When KAuC2 in P4/mmm is calculated with DFT-r2SCAN, the ε(0) is 7.5.
When monoclinic ZnMg5Se6 in Cm is calculated with DFT-PBEsol, the ε(0) is 7.8.
When FrKBr2 in R-3m is calculated with DFT-PBEsol, the ε(0) is 5.9.
When tetragonal Al2MgTe4 in P-42m is calculated with DFT-PBEsol, the ε(0) is 9.9.
When BeCd3S4 in P-43m is calculated with PBEsol+D3(BJ), the ε(0) is 9.2.
We ran DFT-r2SCAN on NaPbIrH6 in P3m1 and found that its ε(0) is 25.7.
When monoclinic Rb4Cs2OTe2 in C2/m is calculated with DFT-r2SCAN, the ε(0) is 9.6.
When monoclinic CdBeSe2 in Cm (at 1.5 GPa) is calculated with DFT-r2SCAN, the ε(0) is 9.3.
We ran DFT-r2SCAN on orthorhombic SrO3 in Aea2 (strained +3% in shear between [100] and [010]) and found that its ε(0) is 9.0.
We ran DFT-r2SCAN on orthorhombic SrHfO3 (strontium hafnium oxide) in Cmcm and found that its ε(0) is 23.3. As measured, SrHfO3 (orthorhombic perovskite, Pnma) has a static permittivity of 26.2 (300 K, parallel-plate capacitance).
When orthorhombic AgScBaSe3 in Cmcm is calculated with DFT-PBEsol (remark: doubtful), the ε(0) is 25.0.
When monoclinic Zr2HfMg3N6 in C2/m is calculated with DFT-r2SCAN, the ε(0) is 47.2.